First-principles data

Ni3GeS4O (P-6m2) by PBE => ρ 4.664 g/cm^3, mean nearest-neighbor separation 2.200 angstrom, unit-cell parameter a 6.790 angstrom, c-axis length 3.503 angstrom, mean distance d_avg of the 5 nearest atoms from the Ni site 2.373 angstrom
Rh2O3(II)-type gallia by PBEsol => ρ 6.570 g/cm^3, mean nearest-neighbor separation 1.943 angstrom, unit-cell parameter a 7.367 angstrom, b 5.019 angstrom, c-axis length 5.125 angstrom, mean distance d_avg of the 6 nearest atoms from the Ga site 2.014 angstrom; vs measured: Ga2O3 (α, R-3c): density 6.4 g/cm³
LaYS3 (lanthanum yttrium sulfide) (P3m1), +3.6% strain along the [0001] axis, no transverse cell relaxation by GW (G0W0 from PBE) => computed direct band gap 3.397 eV; vs measured: unstrained LaYS3 (P21/m): band gap 2.0 eV (at an unstated temperature)
PbSiGe2 (P-4m2) by LDA => average volume per atom 24.5 Å³ per atom
InB2N3 (R-3c) by vdW-DF2 => average volume per atom 12.5 Å³ per atom
InFe3O6 (R3) by PET-OMat-S (machine-learned potential) => single-crystal elastic constant C44 65.71 GPa, VRH Poisson's ratio 0.321, isotropic aggregate VP 6.884 km/s, transverse elastic wave velocity in the polycrystal 3.533 km/s, Debye temperature (elastic) 526.4 K
Mg3ZnO4 (Pmmm), applied [001]–[100] shear of +3.38% by PBE+D3(BJ) => CBM effective mass 0.29 mₑ
orthorhombic tridymite (SiO2) (C2221), +2.4% biaxial strain in the (001) plane, other dimensions held by PBE => static dielectric constant ε0 3.9; vs measured: unstrained SiO2 (amorphous, fused quartz): static permittivity 3.9 (at 1 MHz)
MnFePdNi5 (Amm2) by PET-OMat-S (machine-learned potential) => Hill shear modulus 84.86 GPa, Hill-averaged Young's modulus 218.6 GPa
Ti3Co3GeSi2 (P-6) by rVV10 => formation energy per atom -0.66 eV atom⁻¹
Sc2InGaAl2N6 (C2) by PBEsol => unit-cell parameter a 5.346 angstrom, b 9.169 angstrom, c-axis length 5.343 angstrom, ρ 5.567 g/cm^3, mean nearest-neighbor separation 2.089 angstrom, angle β between the conventional lattice vectors a and c 110.0 degrees
Sr5Ag4Al (P4/mmm) by PBEsol => average volume per atom 28.7 Å³ per atom
Nb3VO8 (Cmmm), uniaxial strain ε = -3% along [010] by r2SCAN (remark: not the ground state; doubtful: the result may have an error that comes from the set-up or the analysis) => maximum atom-resolved spin moment 1.714 μB
GaAlSb2 (R3m) by PBEsol => unit-cell parameter a 4.343 angstrom, c-axis length 21.27 angstrom, ρ 4.877 g/cm^3, mean nearest-neighbor separation 2.655 angstrom, shortest Ga–neighbor distance in the first coordination shell 2.650 angstrom, first-shell Ga bond distance (max.) 2.657 angstrom
LiIn3O2 (R-3m) by PBEsol => ρ 5.496 g/cm^3, mean nearest-neighbor separation 2.002 angstrom, unit-cell parameter a 7.338 angstrom, mean distance d_avg of the 2 nearest atoms from the In site 2.236 angstrom
rock-salt TlCl (Fm-3m), on the lattice of KCl by WC (remark: without LO-TO splitting) => highest phonon wavenumber at q = 0 (without LO–TO splitting) 102 cm-1; vs measured: unstrained TlCl (CsCl type, Pm-3m): zone-centre TO phonon 63.02 cm⁻¹
K6MnO4 (P63mc) by PBE+U => maximum atom-resolved spin moment 4.500 μB
PtNi2Cu4 (R3m), -1% uniaxial strain along [0001] by EAM (force field) => average volume per atom 11.8 Å³ per atom
HgTe (P3221), at 0.5 GPa by PBEsol => average volume per atom 29.5 Å³ per atom; vs measured: HgTe (F-43m) at ambient pressure: volume 34.01 Å³/atom (diffraction)
Sc5NiSb9 (P4/n) by PBE => magnetization M 0.00 μB/atom
RbMgF3 (rubidium magnesium fluoride) (Pm-3m), with the lattice vectors of CsMgF3 by GW (G0W0 from PBE) => computed direct band gap 10.34 eV
V3Ti3Al2C4 (P3m1), applied [0001]–[1-100] shear of +2.25% by PBE => density of states within about 0.4 eV of the Fermi energy 0.445 states/eV per atom, energy relative to the unstrained structure 2.612 meV atom⁻¹, shear stress τ 3.139 GPa
LiBiO3 (lithium bismuthate) (R-3c) by SevenNet-l3i5 (machine-learned potential) (remark: without LO-TO splitting) => highest phonon wavenumber at q = 0 (without LO–TO splitting) 603 cm-1
Ag2InSn (P-6m2) by PET-MAD-S 1.6 (machine-learned potential) => Hill shear modulus 8.95 GPa, Hill-averaged Young's modulus 25.59 GPa, single-crystal elastic constant C11 70.18 GPa, single-crystal elastic constant C12 54.98 GPa, single-crystal elastic constant C13 49.34 GPa, single-crystal elastic constant C33 102.3 GPa
SnGeSeTe (P4mm) by r2SCAN => computed energy band gap 0.34 eV
ScInAl2As4 (I4/mmm) by LDA (remark: doubtful: it includes the strain energy of another functional's geometry) => formation energy per atom -0.38 eV atom⁻¹
Sb4SeTe5 (Cm) by rVV10 => unit-cell parameter a 15.70 angstrom, b 4.292 angstrom, c-axis length 9.917 angstrom, ρ 6.005 g/cm^3, mean nearest-neighbor separation 2.883 angstrom, angle β between the conventional lattice vectors a and c 94.63 degrees
Li2TaNbO6 (R3), at 6 GPa by PBEsol => average volume per atom 10.1 Å³ per atom
ScInAl2N4 (Aem2) by TPSS => CBM effective mass 0.28 mₑ
Au5CuSn6 (P-3m1), +1.6% biaxial strain in the (0001) plane, other dimensions held by r2SCAN => density of states within about 0.4 eV of the Fermi energy 0.329 states/eV per atom, energy relative to the unstrained structure 6.782 meV atom⁻¹, average in-plane stress (tensile positive) 2.874 GPa
beta-iron monoboride (Pnma) by PBE => unit-cell parameter a 5.410 angstrom, b 2.946 angstrom, c-axis length 3.995 angstrom, ρ 6.952 g/cm^3, mean nearest-neighbor separation 1.965 angstrom, shortest B–neighbor distance in the first coordination shell 1.792 angstrom; vs measured: a = 5.501, b = 2.948, c = 4.06 Å (powder X-ray diffraction, on the paper's own axes), density 6.75 g/cm³
hcp copper (P63/mmc), under biaxial strain of -2.4% in the (11-20) plane by PET-OMat-S (machine-learned potential) => lowest optical-branch frequency at the BZ center (negative for an imaginary mode) 94.76 cm-1